Calculated properties

Experiment gives Te (A8, P3121) at ambient pressure a shear modulus of 16.7 GPa. Experiment gives Te (P3121) at ambient pressure a Young's modulus of 41.4 GPa, a C11 of 32.57 GPa (single crystal) and a C12 of 9 GPa (single crystal, 293 K, ultrasonic). Experiment gives Te (trigonal, P3121) at ambient pressure a C13 of 24.9 GPa (single crystal, 298 K).
Task: estimate the DFT (r2SCAN) result for tellurium (space group P3121, trigonal) (at 1 gigapascals).
Answer: shear modulus (Hill average) 16.33 GPa, Young's modulus (Hill average) 40.29 GPa, elastic constant C11 34.16 GPa, elastic constant C12 9.36 GPa and elastic constant C13 24.66 GPa

Task: estimate the DFT (PBEsol) result for rhombohedral perovskite LAO (under uniaxial strain of +1.6% in the [0001] direction).
Answer: lowest optical phonon at the zone centre (negative if imaginary) -49.19 cm⁻¹

Measurements on CuAlS2 (I-42d) find a highest zone-centre phonon of 446 cm⁻¹ (single crystal, 300 K, Raman scattering).
Task: estimate the DFT (PBEsol) result for copper aluminum sulfide (space group P63/mmc, hexagonal) (remark: without LO-TO splitting).
Answer: top optical phonon 498 cm-1

Task: estimate the DFT (r2SCAN) result for Sc3Ru2Au (space group P4/mmm).
Answer: volume 17 Å³/atom

Q: What does DFT (PBEsol) give for AgCuMgSnTe4 (space group I-4) (-1% uniaxial strain along [001])?
A: The energy relative to the unstrained cell is 0.248 meV/atom and the uniaxial stress, positive in tension is -0.257 GPa.

In the lab, unstrained SiS2 (I-42d) shows a volume of 21.34 Å³/atom (diffraction).
Q: What does PBE0-1/3 give for tetragonal SiS2 (space group I-42d) (-1.6% biaxial strain in the (001) plane)?
A: The volume is 22 Å³/atom.

Experiment gives unstrained Bi2Te2S (R-3m) a band gap of 0.22 eV (polycrystal, from the Seebeck coefficient against temperature).
Task: estimate the rev-vdW-DF2 result for tetradymite Bi2Te2S (under uniaxial strain of -1% in the [11-20] direction).
Answer: calculated smallest direct gap 0.362 eV

Q: What does EAM (force field) give for Ti3Mo2Pt (space group P4/mmm) (at 2 GPa)?
A: The volume is 16 Å³/atom.

Task: estimate the hybrid DFT (HSE06) result for ScAlTa2O8 (space group P2/m, monoclinic).
Answer: calculated band gap 3.9 eV

Q: What does DFT (r2SCAN) give for Y4LiZn (space group P4/mmm, tetragonal) (remark: without LO-TO splitting)?
A: The top optical phonon is 336 cm-1.

Task: estimate the G0W0+BSE result for Sr2AlNbO6 (space group Fm-3m).
Answer: binding energy of the lowest direct exciton 0.750 eV and refractive index at 589 nm with excitons 2.151

Task: estimate the r2SCAN+rVV10 result for ScZn2SbO6 (space group R3, rhombohedral).
Answer: volume 11 Å³/atom

Task: estimate the Stillinger-Weber (force field) result for HgZnSSe (space group P3m1, trigonal) (biaxially strained by +2% in the (0001) plane).
Answer: energy relative to the unstrained cell 6.745 meV/atom and mean in-plane stress, positive in tension 2.286 GPa

Task: estimate the PET-OMat-S+D3(BJ) (machine-learned potential) result for TeSe2 (space group C2, monoclinic) (remark: doubtful: it relaxed to a cell whose proportions differ from the given one's by over 8%).
Answer: lowest optical phonon at the zone centre (negative if imaginary) 81.88 cm⁻¹

Q: What does hybrid DFT (HSE06) give for MgSc2In (space group C2/m, monoclinic)?
A: The density of states within about 0.4 eV of the Fermi level is 0.578 states/eV per atom.

Q: What does MS1 give for CsNa2BN2 (space group I4/mmm, tetragonal)?
A: The volume is 17 Å³/atom.

Task: estimate the HSE12s result for CuPd2In3 (space group P-3m1, trigonal).
Answer: lowest optical phonon at the zone centre (negative if imaginary) 62.17 cm⁻¹

Task: estimate the DFT (r2SCAN) result for Mn2InSn (space group P4/mmm, tetragonal) (remark: not the ground state).
Answer: density of states within about 0.2 eV of the Fermi level 0.725 states/eV per atom, mean Fermi velocity 4.499 10⁵ m/s, spin polarisation near the Fermi level -48.50 % and largest spin moment on one atom 4.054 μB

Q: What does hybrid DFT (HSE06) give for Ba2PdO4 (space group Cmmm)?
A: The calculated band gap is 1.7 eV.

Q: What does PBEsol+SOC give for Zn5NiO6 (space group C2/m) (+4.5% shear strain between [100] and [010])?
A: The largest spin moment on one atom is 1.506 μB and the largest orbital moment on one atom, in size is 0.141 μB.

Q: What does hybrid DFT (HSE06) give for Ti3Zn2Cd (space group Cmmm) (remark: without LO-TO splitting)?
A: The top optical phonon is 250 cm-1.

Task: estimate the PET-OMAD-S (machine-learned potential) result for TaNbRu2 (space group P4/mmm).
Answer: elastic constant C44 66.51 GPa, Poisson's ratio (Hill average) 0.355, longitudinal speed of sound in a polycrystal 5.154 km/s, transverse speed of sound in a polycrystal 2.443 km/s and elastic Debye temperature 327.8 K

Task: estimate the WC result for PdIn2 (space group I4/mcm, tetragonal).
Answer: density of states within about 0.4 eV of the Fermi level 0.391 states/eV per atom

Q: What does DFT (PBEsol) give for PbTaNbO6 (space group Cm)?
A: The longitudinal speed of sound in a polycrystal is 4.639 km/s, the transverse speed of sound in a polycrystal is 2.502 km/s and the elastic Debye temperature is 339.2 K.